First-principles data

formula	symmetry	case	method	remark	result	measured
ZnSn2PbTe4	P4mm, no. 99	-	SOGGA	-	density of states within about 0.2 eV of the Fermi energy 0.236 states/eV per atom	-
MgPt3	I4/mmm, no. 139	-	SCAN	doubtful: it includes the strain energy of another functional's geometry	E_f -0.57 eV per atom	MgPt3 (Pm-3m): formation enthalpy = -178 kJ/mol, or -0.4612 eV/atom (powder, 298 K, solution calorimetry in tin)
HgN4H8Cl2	C2/m	-	LAK	doubtful: it includes the strain energy of another functional's geometry	E_f -0.32 eV per atom	-
IrCo2	Fd-3m	-	DFT-PBEsol	-	magnetic moment per atom 1.48 μ_B/atom	-
SnHfPb2O6	Fm-3m, no. 225	-	DFT-PBEsol	doubtful	direction-averaged hole mass m_h (harmonic mean) 0.789 m0	-
Co2NiCu3Sn2	Pm	+0.5% uniaxial strain along [001]	DFT-PBEsol	-	magnetic moment per atom 0.23 μ_B/atom	-
CS2	P4_2/mnm, no. 136	-	rVV10	doubtful	CBM effective mass 1.04 m0	-
C10H4N4S4	P21/c	at 4 GPa	DD-RSH-CAM	-	calculated electronic band gap 2.83 eV	C10H4N4S4 (P21/c) at ambient pressure: optical gap = 2.61 eV (powder, diffuse reflectance)